First-principles data

PET-MAD-S 1.6 (machine-learned potential) run on BiAgCs₂Br₆ in Fm-3m, cubic, at 3 GPa finished: V/N = 33.0 Å^3/atom
r2SCAN run on CuMgKTe₂ in P2/c, monoclinic finished: computed E_g = 2.19 eV
CHGNet 0.3.0 (machine-learned potential) run on cubic Na₃SbSe₄ in I-43m, cubic, at 6 GPa finished: V/N = 20.5 Å^3/atom; vs measured: Na3SbSe4 (I-43m) at ambient pressure: volume 26.38 Å³/atom (diffraction)
PBEsol run on Cu₄AgSc in F-43m, cubic finished: DOS within ~0.2 eV of E_F = 0.618 states/eV per atom, Voigt–Reuss–Hill shear modulus = 49.54 GPa, Hill Young's modulus E_H = 132.7 GPa, stiffness matrix element C11 = 197.9 GPa, stiffness matrix element C12 = 106.9 GPa, stiffness matrix element C44 = 52.42 GPa
PET-MAD-S 1.6 (machine-learned potential) run on Y2Mo2C3 in C2/m finished: enthalpy of formation = -0.47 eV atom⁻¹
rVV10 run on C20H28I2O4 in P21/c finished: electron effective mass = 7.23 m₀
PBEsol run on Co₂CuHf₃ in P-3m1, trigonal finished: enthalpy of formation = -0.30 eV atom⁻¹
HSE06 run on Zn₄CoNb₅ in P4/mmm, tetragonal, same cell size and shape as Hf₅CoZn₄ finished: computed E_g = 0.00 eV
r2SCAN+D3(BJ)-ATM run on C6H2B2F2Se4 in P-1 finished: static dielectric constant ε_0 = 3.7
PBEsol run on NbTa₃ in Cmcm, orthorhombic, [001], [100] shear strain component = +1.12% finished: DOS within ~0.2 eV of E_F = 1.327 states/eV per atom, strain-induced change in total energy = 0.452 meV/atom, σ_shear = 0.729 GPa
PBEsol run on V6AlGa in P-4m2, -1.5% biaxial strain in the (001) plane finished: DOS within ~0.4 eV of E_F = 1.425 states/eV per atom, maximum spin magnetic moment on a single atom = 0.000 μ_B, strain-induced change in total energy = -0.610 meV/atom, average in-plane stress (σ_xx + σ_yy)/2 (tensile > 0) = -0.005 GPa
r2SCAN run on CuAg₇ in Pmmm, orthorhombic finished: enthalpy of formation = 0.04 eV atom⁻¹
PBEsol run on D019 PtCo₃ in P6₃/mmc, hexagonal, parallel spin configuration finished: a-axis lattice constant = 5.137 Å, c-axis lattice parameter = 4.081 Å, density = 13.24 g/cm3, mean nearest-neighbour distance = 2.472 Å
r2SCAN run on Sn7Si2C3 in P3m1 finished: a-axis lattice constant = 3.312 Å, c-axis lattice parameter = 27.11 Å, density = 5.954 g/cm3, mean nearest-neighbour distance = 2.353 Å, minimum first-shell distance around Sn = 2.102 Å, distance from Sn to its farthest first-shell neighbor = 3.884 Å
HSE06 run on Al₂Co₃W₃ in R32, rhombohedral finished: V/N = 13.2 Å^3/atom
SevenNet-l3i5 (machine-learned potential) run on Sc₃S in R-3c, rhombohedral finished: enthalpy of formation = -0.80 eV atom⁻¹
PBEsol run on AsSeO in I4/mmm, tetragonal finished: wavenumber of the lowest-lying optical phonon at the Brillouin zone centre (negative if imaginary) = -203.2 1/cm
r2SCAN run on Ga₇PAs₆ in R3m, rhombohedral finished: directionally averaged hole effective mass (harmonic mean) = 0.144 m₀
HSEsol run on K₅CsP₂ in P3m1, trigonal, same cell size and shape as RbK₅P₂ finished: electron effective mass = 0.20 m₀
BEEF-vdW run on B2AsSb in R3m finished: enthalpy of formation = 0.26 eV atom⁻¹
r2SCAN run on MnSr₂CdO₅ in Immm, orthorhombic (remark: not the ground state) finished: computed E_g = 0.95 eV
HSE06 run on Bi₄CrTe₇ in C2/m, monoclinic, ε_biax = +1.6% in the (010) plane finished: computed E_g = 0.00 eV
PBEsol run on WCrN₂ in Cm, monoclinic, ε_biax = -1.5% in the (001) plane finished: a-axis lattice constant = 4.835 Å, b lattice parameter = 2.832 Å, c-axis lattice parameter = 5.554 Å, density = 12.04 g/cm3, mean nearest-neighbour distance = 2.080 Å, minimum first-shell distance around N = 2.069 Å
PET-OMat-S (machine-learned potential) run on Bi₂AuAgSr₂ in P-4m2, tetragonal, uniaxially strained by +1% along [100] finished: V/N = 31.3 Å^3/atom